Calculated properties

At the DFT-PBEsol level, TaRhCu2 (I-4m2) shows a bulk modulus B_0 of 226 GPa. At the WC level, rhombohedral Na2Li2BaP2 (R-3m) shows a m_h* (harmonic average over directions) of 0.426 mₑ. According to DFT (r2SCAN), CaLaPd2As2 (P-3m1) has an electron-phonon resistivity at 300 K of 20.8 μΩ-cm. According to BEEF-vdW, In4AlP5 (Imm2) has a calculated energy band gap of 0.86 eV. Experiment gives Al0.2In0.8P (P63mc) a band gap of 1.8 eV (nanostructure, 300 K, broad cathodoluminescence peak assigned to the shell).